Calculated properties

ordered Ga0.5Al1.5O3 [No. 146] was studied in DFT-PBE, where its hole mass (harmonic mean over directions) equals 1.797 m_e.

Within DFT-PBE, SnCSi2O8 [No. 143] is found to have a hole mass (harmonic mean over directions) of 2.439 m_e.

Within DFT-PBEsol, C11b moly disilicide is found to have a density of states within about 0.2 eV of the Fermi level of 0.086 states/eV per atom, a shear modulus (Hill average) of 189.7 GPa, a Young's modulus (Hill average) of 442.1 GPa, an energy relative to the P6222 structure of -27.63 meV/atom, a Poisson's ratio (Hill average) of 0.165 and a longitudinal speed of sound in a polycrystal of 8.638 km/s. When MoSi2 (I4/mmm) is measured, the shear modulus is 162.9 GPa (tetragonal, 298 K, about 95% dense, 5.966 g/cc), the Young's modulus is 421 GPa (ceramic) and the Poisson's ratio is 0.165 (tetragonal, about 95% dense, 5.991 g/cc).

fct PtFe was studied in DFT-PBEsol (remark: not the ground state), where its net magnetic moment equals 0.00 μB per atom. Measurements on it find a net moment of 1.7 μB/atom.

Within r²SCAN+D3(BJ), InGa4AlP6 [No. 146] (-1% equibiaxial strain in (0001)) is found to have an energy relative to the unstrained cell of 2.758 meV/atom and a mean in-plane stress, positive in tension of -2.115 GPa.

GdErV2O8 [No. 119] ([110]–[001] shear strain: +3.6%) was studied in DFT (r2SCAN), where its net magnetic moment equals 0.83 μB per atom.

Within DFT-PBEsol, Na3Bi2 [No. 15] (-1.2% strain applied along the [100] axis) is found to have a longest distance from Na to its first shell of neighbours of 4.030 Å and a mean transverse strain of 0.368 %.

fergusonite yttrium orthoniobate [No. 15] (+1.5% strain applied along the [001] axis) was studied in DFT-PBEsol, where its lattice constant a equals 7.057 Å, its lattice constant b equals 10.87 Å, its lattice constant c equals 5.133 Å, its density equals 5.597 g/cm³, its mean distance to the nearest neighbour equals 1.952 Å and its shortest distance from Y to its first shell of neighbours equals 2.304 Å. Experimentally, YNbO4 (C2/c) has a = 7.645, b = 10.999, c = 5.317 Å (structure refinement by Weitzel & Schröcke, on the paper's own axes). Experimentally, unstrained YNbO4 (β-fergusonite, C2/c) has a density of 5.57 g/cm³ (calculated from cell).